Simulation summary

[PBEsol] KNa2AsO4 [I-42m], (100) surface, 11.5 Å film: calculated bandgap = 3.28 eV
[PBE] TaW2(10-10) surface [#164], thickness t = 7.9 Å: calculated bandgap = 0.00 eV
[HSE06@PBE] Hf2ZrSnO8 [I-42m]: calculated bandgap = 5.28 eV
[PBEsol] TiMoCu2 [Pmn21], (100) surface, 8.8 Å film: calculated bandgap = 0.00 eV
[PBE] CsTlClI(110) surface [#99], thickness t = 14.1 Å: calculated bandgap = 3.04 eV
[WC] InGaAlP3(010) surface [#8], thickness t = 8.0 Å: calculated bandgap = 1.37 eV
[PBE] InGa2Al2Sb5(11-20) surface [#160], thickness t = 8.8 Å: calculated bandgap = 0.66 eV
[HSEsol] MgZn2S3(11-20) surface [#160], thickness t = 3.8 Å: calculated bandgap = 4.36 eV
[AM05] D019 Ti3Sn(0001) surface [#194], thickness t = 4.8 Å: calculated bandgap = 0.00 eV
[r²SCAN+D3(BJ)] ordered Sn0.75Ge0.25S2 [#10], atomically thin sheet, layer number N = 1: calculated bandgap = 1.52 eV
[PBE] ScIn2AlGa2N6 [Cm]: calculated bandgap = 1.21 eV
[LDA] wurtzite InAs(10-10) surface [#186], thickness t = 3.7 Å: calculated bandgap = 1.35 eV; vs measured: InAs (wurtzite, P63mc): band gap = 0.44 eV (nanostructure, 300 K, polarized photocurrent spectroscopy)
[PBE] YScPt2Bi2 [#115]: calculated bandgap = 0.00 eV
[LDA] PbTiTe3 [#160], atomically thin sheet, layer number N = 1: calculated bandgap = 0.00 eV
[PBEsol] LaSi2NbO8(100) surface [#119], thickness t = 6.9 Å: calculated bandgap = 2.60 eV
[LDA] LiCd(111) surface [#227], thickness t = 11.2 Å: calculated bandgap = 0.00 eV